We ran PBE+U on O8Si3Ti (No. 156) and found that its atomic volume is 19.4 Å^3/atom. When InGa2Al3P6 (P1) is calculated with GFN1-xTB (tight binding), the atomic volume is 22.5 Å^3/atom. We ran r2SCAN on ordered Mg1.5Zn0.5Sn0.5Si0.5O4 (No. 160) and found that its atomic volume is 10.4 Å^3/atom. We ran PBEsol on ordered In0.8Al0.2P0.4As0.6 (No. 119) and found that its atomic volume is 25.9 Å^3/atom. When BiCs3 (No. 225) is calculated with PET-OMAD-S+D3(BJ) (machine-learned potential), the atomic volume is 43.6 Å^3/atom. When Ge4Si2Ta3 (No. 21) is calculated with PBEsol, the atomic volume is 15.4 Å^3/atom. As measured, BaO3Sn (Pm-3m) has a volume of 13.87 Å³/atom (diffraction). When perovskite BaO3Sn is calculated with AM05, the atomic volume is 14.2 Å^3/atom. When TiGe3O8 (P3m1) is calculated with WC, the atomic volume is 22.3 Å^3/atom.